1. anatase-type SnO2 [I41/amd], (100) surface plane, thickness t = 6.0 Å: LDA calculated Eg 1.27 eV [measured: bulk SnO2 (P42/mnm): band gap = 3.5 eV (approximate)]
2. RuFe2Ni [P4/mmm]: PBE calculated Eg 0.00 eV
3. AlBP2 [P-4m2]: AM05 calculated Eg 0.52 eV
4. ordered Al0.625In0.375N [Cm]: RPBE calculated Eg 1.71 eV
5. HfNbN2 [P-3m1]: PBE calculated Eg 0.00 eV
6. ZnO [F-43m]: PBE calculated Eg 0.64 eV [measured: band gap = 3.27 eV (zinc blende)]
7. IrCoNiSi6 [Imm2], (100) surface, 7.6 Å film: PBEsol calculated Eg 0.00 eV
8. wurtzite ZnS [P63mc], (11-20) surface plane, thickness t = 9.5 Å: HSE06@PBE calculated Eg 3.85 eV [measured: bulk ZnS (2H, P63mc): band gap = 3.91 eV (2 K, gap at Gamma)]
9. HfTi2N3 [P-3m1]: SCAN calculated Eg 0.00 eV
10. ThRu2B2 [Fddd], (001) surface plane, thickness t = 10.0 Å: PBEsol calculated Eg 0.00 eV
11. 3C-AlN, (110) surface plane, thickness t = 6.2 Å: HSE03 calculated Eg 3.41 eV [measured: bulk AlN (zinc blende, F-43m): band gap = 5.34 eV (indirect)]
12. diamond (C), (111) surface plane, H-passivated thin film, t = 14.4 Å: PBE calculated Eg 2.65 eV [measured: bulk C (diamond, Fd-3m): band gap = 5.4 eV (300 K)]
13. Ge2SSe [Pmc21], sheet, 1 layer: optB86b-vdW calculated Eg 1.46 eV [measured: bulk Ge2SSe (alloy, Pnma): band gap = 1.38 eV (polarised absorption and photoreflectance)]
14. SnS [Pnma]: WC calculated Eg 0.60 eV [measured: band gap = 1.08 eV (300 K, optical absorption)]
15. InAs, (110) film, about 9 Å thick: HSEsol calculated Eg 1.48 eV
16. HfTaC2 [P4/mmm], (110) surface, 11.3 Å film: PBE calculated Eg 0.00 eV
17. ordered Cs0.5Rb0.5Cl0.5Br0.5 [P4mm]: r²SCAN calculated Eg 5.40 eV
18. ferroelectric NaNO2, (110) surface plane, thickness t = 6.1 Å: revTPSS calculated Eg 3.02 eV [measured: bulk NaNO2 (Imm2): optical gap = 3.14 eV (293 K)]
19. Mo4Se5S3 [Cm]: LDA calculated Eg 0.85 eV
20. CsTiBr3 [P63/mmc]: PBE calculated Eg 0.00 eV
21. Li2PbTa2O7 [I4/mmm]: HSE06 calculated Eg 3.55 eV
22. chalcopyrite AgInSe2 [I-42d], (110) surface plane, thickness t = 10.9 Å: HSE06 calculated Eg 1.77 eV [measured: bulk AgInSe2 (chalcopyrite, I-42d): band gap = 1.24 eV (300 K)]
23. CdCl2 [R-3m], two-dimensional crystal, number of layers: 3: PBE+D3(BJ) calculated Eg 3.63 eV [measured: bulk CdCl2 (R-3m): band gap = 6.4 eV (single crystal, near-normal-incidence reflectance)]
24. wurtzite HgTe [P63mc], (11-20) surface, 6.9 Å film: HSE06 calculated Eg 1.80 eV [measured: bulk HgTe (zincblende, F-43m): band gap = 0.0 eV (298 K, zero-gap, direct)]
25. ordered Mg0.5Zn0.5F2, film with its surfaces parallel to the (100) planes, thickness ≈ 13 Å, indexed as {110} in the underlying tetragonal cell, Cl substituted for the outermost F: HSE06@PBE calculated Eg 2.82 eV
26. ordered Ge0.75Si0.25 [P3m1], (11-20) surface plane, H-passivated thin film, t = 6.0 Å: SCAN calculated Eg 2.14 eV
27. TaW2N3 [P-62m], (10-10) surface plane, thickness t = 4.3 Å: PBEsol calculated Eg 0.00 eV
28. SnPtS4 [P2/m], two-dimensional crystal, 1L: PW91 calculated Eg 1.33 eV
29. ordered Sn0.5Ge0.5S0.5Se0.5 [Pmc21], two-dimensional crystal, number of layers: 4: LDA calculated Eg 0.32 eV
30. ZrTiO4 [I-4m2]: HSE06 calculated Eg 3.67 eV [measured: ZrTiO4 (alloy, Pbcn): band gap = 3.65 eV (diffuse reflectance at room temperature)]
31. antifluorite Mg2Ge [Fm-3m], (111) surface plane, thickness t = 3.7 Å: PBEsol calculated Eg 0.64 eV [measured: bulk Mg2Ge (antifluorite, Fm-3m): band gap = 0.54 eV (298 K, indirect)]
32. PbFCl-type YOCl, (100) surface plane, thickness t = 9.8 Å: LDA calculated Eg 4.35 eV